Calculated properties

wurtzite zinc sulfide (P6$_3$mc), (11$\bar{2}$0) surface, d$_{slab}$ = 5.7 Å by HSE06@PBE → electron affinity (EA) 3.1 eV [measured: ZnS (phase not stated): electron affinity 3.9 eV (300 K)]
ordered Zr$_{0.25}$Ti$_{0.75}$O$_2$ (I$\bar{4}$2m) by HSE06 → theoretical band-gap energy 4.0 eV
beta-TeO2 (Pbca), sheet, 1 layer by HSE06@PBE → theoretical band-gap energy 3.7 eV [measured: TeO2 (Pbca): band gap 3.7 eV (nanostructure, 2 layers)]
BPC2 (P2221) by vdW-DF-cx (remark: doubtful: it includes the strain energy of another functional's geometry) → E$_f$ 0.2 eV per atom
InGa$_2$P$_2$Bi (P3m1), neutral Bi antisite on the Ga site (BiGa) (next to 3 Bi and 1 P), 24 atoms per supercell, pure elements as reference by MACE-MPA-0 (machine-learned potential) → E$_f$ 1.1 eV
SnAl$_3$Y$_2$Si (Cm), In-on-Sn substitution (InSn), 1 in every 4 substituted by PBE → density of states within about 0.4 eV of the Fermi energy 0.321 states/eV per atom
C54 titanium disilicide by LDA → cell parameter a 4.726 Å, unit-cell edge length b 8.116 Å, cell parameter along the c axis 8.447 Å, crystallographic density D$_x$ 4.266 g/cc, average nearest-neighbour interatomic distance 2.507 Å, smallest interatomic separation 2.501 Å [measured: a = 4.8, b = 8.268, c = 8.552 Å (diffraction, on the paper's own axes), density 4 g/cm³ (300 K)]
PbSbAsO6 (P312) by PBEsol → static dielectric constant κ 17
AlBAsSb (R3m) by SevenNet-0 (machine-learned potential) (remark: doubtful: it relaxed to a cell whose proportions differ from the given one's by over 8%) → E$_f$ 0.2 eV per atom
NiFeB$_2$ (Pmn2$_1$), (010) surface, d$_{slab}$ = 10.2 Å by PBEsol (remark: doubtful) → density of states within about 0.2 eV of the Fermi energy 0.665 states/eV per atom
half-Heusler PtMnSb, (110) surface, d$_{slab}$ = 4.3 Å by PBEsol → density of states within about 0.2 eV of the Fermi energy 0.705 states/eV per atom, degree of spin polarisation around E$_F$ 50.15 %, maximum local spin moment 3.921 μ_B
CSi$_3$ (P3m1), (11$\bar{2}$0) surface, d$_{slab}$ = 10.1 Å by optB88-vdW → surface formation energy 0.7 J/m^2
Al$_2$GaAs$_3$ (P3m1), neutral Al vacancy (VAl) (site 2 of 2), 24 atoms per supercell, pure elements as reference by LDA (remark: doubtful) → E$_f$ 3.8 eV
FeB-type titanium monosilicide by PBE (remark: doubtful: it includes the strain energy of another functional's geometry) → E$_f$ -0.7 eV per atom [measured: formation enthalpy -164.6 kJ/mol (298 K)]
Al$_2$WHf$_3$C$_2$ (P3m1), Si-on-C substitution (SiC) (next to 3 Hf and 3 W), 25% Si-doped by revPBE → density of states within about 0.4 eV of the Fermi energy 0.408 states/eV per atom
CuNiO$_4$ (Imma) by PBEsol → E$_f$ -0.4 eV per atom
AlHfN2F (P-6m2), (11-20) surface, 10.0 Å film by PBE0@PBE → ionization energy 5.4 eV
InAlNSb (P3m1), (11-20) surface, 5.8 Å film by LDA (remark: doubtful: it includes the strain energy of another functional's geometry) → surface formation energy 0.5 J/m^2
seifertite (silica) (Pbcn) by PBEsol → cell volume per atom 8 Å³ per atom [measured: SiO2 (P3221): volume 12.57 Å³/atom (diffraction)]
NiRuGeSi (P2$_1$) by SevenNet-0 (machine-learned potential) → Hill shear modulus 33.05 GPa, Young's modulus E in the Hill approximation 92.34 GPa, isotropic Poisson ratio (VRH) 0.397, longitudinal wave velocity of the polycrystalline aggregate 4.818 km/s, transverse wave speed c$_T$ in a polycrystalline solid 1.990 km/s, Debye temperature from elastic wave velocities 285.4 K
ordered Ge$_{0.75}$Si$_{0.25}$ (P3m1), (11$\bar{2}$0) surface, slab thickness 11.9 Å, H-passivated by HSE06 → ionization energy 4.8 eV
LuScGeSiO7 (P1) by MACE-MPA-0 (machine-learned potential) → bulk modulus K 145 GPa
rock-salt SrTe (Fm-3m), (110) surface, 11.7 Å film by PBEsol → average nearest-neighbour interatomic distance 3.245 Å, z$_{max}$ − z$_{min}$ of the slab's atomic positions 9.459 Å, smallest interatomic separation 3.185 Å
Lu3GaO6 (R-3), neutral O vacancy (site 1 of 2), 40-atom cell by r2SCAN → average outward relaxation of the first-neighbor shell around the defect -0.064 Å, greatest distance moved by any host atom 0.605 Å
CdMg3ZnO5 (Cm) by PBE (remark: doubtful) → reciprocal of the direction-averaged inverse hole effective mass 2.103 m₀
ordered W$_{0.25}$Mo$_{0.75}$S$_{1.5}$Se$_{0.5}$ (P3m1), neutral O interstitial ($\mathrm{O_{i}}$), 36-atom host supercell by PBE+D3(BJ) (remark: doubtful: the cells may differ in a second way, such as a distortion that only some of them made, so their differences needn't come from the stated change) → greatest distance moved by any host atom 1.536 Å
GaCsS$_2$-mC16 (C2/c) by PBE → cell volume per atom 33 Å³ per atom [measured: volume 30.83 Å³/atom (diffraction)]
ordered Cs$_{0.5}$Rb$_{0.5}$ReN$_2$F$_2$ (C2) by PET-MAD-S 1.6 (machine-learned potential) → E$_f$ -1.3 eV per atom
CdTeMoO6 (P-421m), sheet, 1 layer by r2SCAN+D3(BJ) → average nearest-neighbour interatomic distance 1.863 Å, separation of the outermost nuclei along the surface normal 7.808 Å, cell parameter a 5.259 Å
NiPdSi$_2$ (P2$_1$) by LDA → E$_f$ -0.4 eV per atom
NbNiO$_4$ (P2/c) by r2SCAN+rVV10 → maximum local spin moment 0.890 μ_B
Sn$_3$S$_5$Se (R3), sheet, number of layers: 3 by PBE+D3(BJ) → cleaving energy 0.3 J/m^2